Computed values

Within r2SCAN+D4, CuInSiS₄ (#82) (+1% biaxial strain parallel to (001), zero out-of-plane strain) (remark: without LO-TO splitting) is found to have a maximum zone-center phonon frequency (no LO-TO splitting) of 520 1/cm.
CaMg₂Ga₂ (#139) was studied in PET-OMat-S (machine-learned potential) (remark: without LO-TO splitting), where its maximum zone-center phonon frequency (no LO-TO splitting) equals 260 1/cm.
Within DFT-r2SCAN, SnGe₂ (#141) (remark: without LO-TO splitting) is found to have a maximum zone-center phonon frequency (no LO-TO splitting) of 249 1/cm.
Within PET-OMat-S (machine-learned potential), Ti₆Nb₂VZn₃ (#65) (+2.4% biaxial strain parallel to (001)) (remark: without LO-TO splitting) is found to have a maximum zone-center phonon frequency (no LO-TO splitting) of 235 1/cm.
Within PET-MAD-S 1.6 (machine-learned potential), ordered In₀.₄Ga₀.₆P₀.₈Sb₀.₂ (#160) (-0.8% biaxial strain parallel to (0001)) (remark: without LO-TO splitting) is found to have a maximum zone-center phonon frequency (no LO-TO splitting) of 377 1/cm.
Within DFT-PBEsol, PbSi₃Ge₄ (#160) (remark: without LO-TO splitting) is found to have a maximum zone-center phonon frequency (no LO-TO splitting) of 379 1/cm.
Within CHGNet 0.3.0 (machine-learned potential), FeCo₂Sb (#139) (-1% biaxial strain parallel to (001)) (remark: without LO-TO splitting) is found to have a maximum zone-center phonon frequency (no LO-TO splitting) of 160 1/cm.
Within DFT-HSE06, Al4SiC4 (P63mc) (+3% uniaxial strain along [1-100], other dimensions held) (remark: without LO-TO splitting) is found to have a maximum zone-center phonon frequency (no LO-TO splitting) of 923 1/cm.
LaO₂ (#12) was studied in DFT-r2SCAN (remark: without LO-TO splitting), where its maximum zone-center phonon frequency (no LO-TO splitting) equals 870 1/cm.
SrMgCu (#129) was studied in DFT-PBEsol (remark: without LO-TO splitting), where its maximum zone-center phonon frequency (no LO-TO splitting) equals 251 1/cm.
SrMg₂H₆ (#162) (-2.25% biaxial strain parallel to (112̄0)) was studied in vdW-DF-C09 (remark: without LO-TO splitting), where its maximum zone-center phonon frequency (no LO-TO splitting) equals 1380 1/cm.
Within DFT-PBEsol, AgInSe₂ (silver indium selenide) (#166) (ε_[11̄00] = -1.5%, uniaxial) (remark: without LO-TO splitting) is found to have a maximum zone-center phonon frequency (no LO-TO splitting) of 166 1/cm. Measurements on unstrained AgInSe2 (I-42d) find a highest zone-centre phonon of 219 cm⁻¹ (single crystal, polarised far-infrared reflectivity at room temperature).
Ga₂B₄As₃Sb₃ (#156) (+2% biaxial strain parallel to (0001)) was studied in DFT-r2SCAN (remark: without LO-TO splitting), where its maximum zone-center phonon frequency (no LO-TO splitting) equals 654 1/cm.
Within DFT-PBEsol, Ti2V3Ni (R-3m) (remark: without LO-TO splitting) is found to have a maximum zone-center phonon frequency (no LO-TO splitting) of 378 1/cm.
Within PET-MAD-S 1.6 (machine-learned potential), Ti₂TaAl₃ (#65) (remark: without LO-TO splitting) is found to have a maximum zone-center phonon frequency (no LO-TO splitting) of 319 1/cm.
β-tellurium trioxide (-3% biaxial strain parallel to (112̄0)) was studied in DFT-PBEsol (remark: without LO-TO splitting), where its maximum zone-center phonon frequency (no LO-TO splitting) equals 820 1/cm.
Within DFT-PBEsol, Pd6Au2Mg3Cd (I4mm) (on the lattice of Pd6Au2Zn3Cd) (remark: without LO-TO splitting) is found to have a maximum zone-center phonon frequency (no LO-TO splitting) of 356 1/cm.
S (sulfur) (#154) was studied in r2SCAN+D3(BJ) (remark: without LO-TO splitting), where its maximum zone-center phonon frequency (no LO-TO splitting) equals 507 1/cm. Measurements on S (Fddd) find a highest zone-centre phonon of 477 cm⁻¹ (the highest of the modes with A_g symmetry, below 20 K, by vibrational spectroscopy).
Within MACE-MPA-0 (machine-learned potential), BaPtBiO₆ (#149) (+1% strain along the [112̄0] axis, no transverse cell relaxation) (remark: without LO-TO splitting) is found to have a maximum zone-center phonon frequency (no LO-TO splitting) of 560 1/cm.
Within DFT-r2SCAN, MgZn4S4Se (Imm2) (remark: without LO-TO splitting) is found to have a maximum zone-center phonon frequency (no LO-TO splitting) of 401 1/cm.
Within DFT-HSE06, HfPdZn2 (F-43m) (remark: without LO-TO splitting) is found to have a maximum zone-center phonon frequency (no LO-TO splitting) of 182 1/cm.
FrGaO₂ (#122) (at the lattice parameters of FrInO₂) was studied in DFT-PBEsol (remark: without LO-TO splitting), where its maximum zone-center phonon frequency (no LO-TO splitting) equals 687 1/cm.
Within DFT-HSE06, Ba₂GeO₄ (barium orthogermanate) (#139) (+2% strain along the [001] axis, no transverse cell relaxation) (remark: without LO-TO splitting) is found to have a maximum zone-center phonon frequency (no LO-TO splitting) of 530 1/cm.
ordered Mg₀.₂Hg₀.₆Zn₀.₂S (#160) was studied in DFT-r2SCAN (remark: without LO-TO splitting), where its maximum zone-center phonon frequency (no LO-TO splitting) equals 373 1/cm.
Within DFT-r2SCAN, LaMgNi₂Ga₂ (#164) (P = 9 GPa) (remark: without LO-TO splitting) is found to have a maximum zone-center phonon frequency (no LO-TO splitting) of 342 1/cm.
ordered Ta₀.₅Nb₀.₅Mn (#123) was studied in BEEF-vdW (remark: without LO-TO splitting), where its maximum zone-center phonon frequency (no LO-TO splitting) equals 290 1/cm.
Within PET-OMat-S (machine-learned potential), PdNiGe (#129) (ε_[110] = +1.5%, uniaxial) (remark: without LO-TO splitting) is found to have a maximum zone-center phonon frequency (no LO-TO splitting) of 286 1/cm.
Within PET-OMat-S (machine-learned potential), Mg₂In (#71) (remark: without LO-TO splitting) is found to have a maximum zone-center phonon frequency (no LO-TO splitting) of 234 1/cm.
Within GFN1-xTB (tight binding), Ge3Si5 (I-42m) (remark: without LO-TO splitting) is found to have a maximum zone-center phonon frequency (no LO-TO splitting) of 413 1/cm.
NaBaNb2O6 (P4/mmm) was studied in SevenNet-0 (machine-learned potential) (remark: without LO-TO splitting), where its maximum zone-center phonon frequency (no LO-TO splitting) equals 639 1/cm.
HgZn₂SSe₂ (#156) was studied in DFT-r2SCAN (remark: without LO-TO splitting), where its maximum zone-center phonon frequency (no LO-TO splitting) equals 307 1/cm.
Pb2Ge2STe3 (R3m) (+1.2% biaxial strain in the (0001) plane) was studied in DFT-HSE06 (remark: without LO-TO splitting), where its maximum zone-center phonon frequency (no LO-TO splitting) equals 200 1/cm.